| compound | symmetry | case | functional | volume [Å³/atom] | expt. |
|---|---|---|---|---|---|
| Cd₂Hg₄STe₅ | P3m1 | +1% [11̄00] uniaxial strain | r²SCAN | 33.8 | - |
| zircon scandium vanadate | - | - | r²SCAN | 11.7 | volume = 11.79 Å³/atom (296 K, diffraction) |